DFT results

According to DFT (PBE), Pb3PtS8 (R-3m, rhombohedral) (remark: without LO-TO splitting) has a top zone-centre optical mode of 322 cm⁻¹.
According to DFT (r2SCAN), YScAl2N4 (Fmmm) (remark: doubtful: it includes the strain energy of another functional's geometry) has an enthalpy of formation of -1.56 eV/atom.
According to DFT (PBEsol), InGaScAlO6 (R3, rhombohedral) (+1% uniaxial strain along [0001]) has a strain energy per atom of 0.662 meV/atom and a σ_uniaxial (tensile > 0) of 2.281 GPa.
According to PBE+SOC, ordered W0.5Mo0.5N (Pmm2, orthorhombic) (+1% biaxial strain in the (010) plane) has an electronic density of states near the Fermi level (within about 0.2 eV) of 0.521 states/eV per atom and a ⟨vF⟩ of 5.368 10⁵ m/s.
At the DFT (PBEsol) level, GeCSi6 (R3) (-3% biaxial strain in the (0001) plane, other dimensions held) shows an electronic density of states near the Fermi level (within about 0.2 eV) of 0.154 states/eV per atom.
At the DFT (PBE) level, K5LiSe3 (P-62m, hexagonal) shows a conduction-band effective mass of 0.30 m₀.
At the DFT (r2SCAN) level, TiCrAlC (P3m1, trigonal) (P3m1 order with 33% unlike pairs) (remark: doubtful: it includes the strain energy of another functional's geometry) shows a total-energy difference E − E(ordered P63mc) of 10.62 meV/atom.
At the PBE+U level, Mn3CoF8 (P-4, tetragonal) shows a largest on-site spin moment of 4.700 μB.
At the TASK level, rock-salt MgS (Fm-3m) (+1.5% biaxial strain in the (111) plane) shows a conduction-band effective mass of 0.39 m₀.
At the MACE-MPA-0+D3(BJ) (machine-learned potential) level, CdZn2Sc2O6 (R3m, rhombohedral) shows an enthalpy of formation of -2.41 eV/atom.
According to DFT (PBEsol), PtNi3Ge2Si2 (Pm, monoclinic) (+1.5% biaxial strain in the (001) plane, other dimensions held) has an electronic density of states near the Fermi level (within about 0.2 eV) of 0.313 states/eV per atom.
At the MACE-MPA-0 (machine-learned potential) level, Sr2TiTaO6 (P4/mmm, tetragonal) shows a mean atomic volume of 12.9 Å³/atom.
At the DFT (r2SCAN) level, Lu2AgTl (Fm-3m, cubic) (at 6 GPa) shows a calculated Eg of 0.00 eV.
At the DFT (PBEsol) level, YScAl2O6 (I-42m, tetragonal) shows a mean atomic volume of 9.6 Å³/atom.
At the DFT (PBE) level, CoCu (P-6m2, hexagonal) (-1.6% uniaxial strain along [11-20]) shows a magnetic moment of 0.78 μB/atom.
According to DFT (PBEsol), IrNiGe2 (P21/m, monoclinic) has a mean distance between the iridium site and the 10 closest atoms of 2.646 Å.
At the PET-MAD-S 1.6+D3(BJ) (machine-learned potential) level, a sheet of GaTe (+3% uniaxial strain in its plane, at right angles to a shortest lattice vector) (remark: without LO-TO splitting) shows a top zone-centre optical mode of 289 cm⁻¹.
According to DFT (PBEsol), lithium orthogermanate (Cmcm, orthorhombic) has a conduction-band effective mass of 0.57 m₀.
According to DFT (r2SCAN), ordered Hf0.5Zr0.5NiSi2 (Pm, monoclinic) (+1.5% biaxial strain in the (001) plane) has an electronic density of states near the Fermi level (within about 0.2 eV) of 0.286 states/eV per atom.
According to hybrid DFT (HSE06), YSc2N3 (P-3m1, trigonal) has a calculated Eg of 0.89 eV.
At the DFT (PBEsol) level, Pt2NiCuAl5 (P3m1) (+1.5% uniaxial strain along [0001]) shows a mean atomic volume of 16.2 Å³/atom.
At the WC level, tetragonal tungsten disilicide (I4/mmm, tetragonal) (-2.4% biaxial strain in the (001) plane) (remark: doubtful: differences from other cells or methods may come from unequal k-meshes, smearings or other settings) shows a frequency of the lowest Γ-point optical mode (negative values denote imaginary frequencies) of 288.4 cm⁻¹.
Experimentally, BaSnO3 (Pm-3m) has a = 4.1 Å (perovskite) and a density of 7.24 g/cm³. According to DFT (PBEsol), perovskite barium stannate has a lattice parameter a of 4.123 Å, a mass density of 7.202 g/cm3 and a mean nearest-neighbor separation of 2.232 Å.
According to DFT (PBE), TiTa2Nb2N5 (C2/m) (+0.5% biaxial strain in the (001) plane) has a maximum distance from N to its first-shell neighbors of 2.315 Å and a lattice strain perpendicular to the (001) planes of -0.369 %.
According to vdW-DF-C09, ordered WSe1.5Te0.5 (P-6m2, hexagonal) (P3m1 order with 15% unlike pairs) (remark: doubtful: it includes the strain energy of another functional's geometry) has an energy measured from that of the P3m1 ordering with an unlike-pair fraction of 6% of 1.313 meV/atom.
According to DFT (r2SCAN), ordered ZnS0.25Se0.5Te0.25 (P3m1, trigonal) (+2.4% biaxial strain in the (0001) plane, other dimensions held) has a mean nearest-neighbor separation of 2.466 Å, a distance from selenium to the closest atom in its first coordination shell of 2.480 Å and a maximum distance from Se to its first-shell neighbors of 2.511 Å.
At the DFT (PBEsol) level, Fe3PtNi8 (Pmmm, orthorhombic) shows a lattice parameter a of 3.543 Å, a cell length b of 3.545 Å, a length of lattice vector c of 10.56 Å, a mass density of 10.42 g/cm3, a mean nearest-neighbor separation of 2.468 Å and a distance from platinum to the closest atom in its first coordination shell of 2.506 Å.
At the DFT (PBEsol) level, CoPdSi4 (R-3m, rhombohedral) shows a mass density of 5.480 g/cm3, a mean nearest-neighbor separation of 2.323 Å, a lattice parameter a of 3.852 Å, a length of lattice vector c of 39.30 Å and a mean distance between the palladium site and the 8 closest atoms of 2.468 Å.
Measurements on unstrained Ba2YInSe5 (Cmc21) find a volume of 29.37 Å³/atom (153 K, diffraction). According to DFT (r2SCAN), Ba2YInSe5 (Cmc21, orthorhombic) (+0.5% biaxial strain in the (001) plane) has a mean atomic volume of 30.5 Å³/atom.
At the PBE+D3(BJ) level, VW3S4Se4 (P3m1, trigonal) shows a mean atomic volume of 18.4 Å³/atom.
Measurements on SiO2 (P3221) find a volume of 12.55 Å³/atom (diffraction). At the PET-OMAD-S+D3(BJ) (machine-learned potential) level, silica (C2/c, monoclinic) shows a mean atomic volume of 13.9 Å³/atom.
According to vdW-DF-cx, SnHgSeTe (R3m, rhombohedral) has an electronic density of states near the Fermi level (within about 0.2 eV) of 0.430 states/eV per atom and a ⟨vF⟩ of 6.928 10⁵ m/s.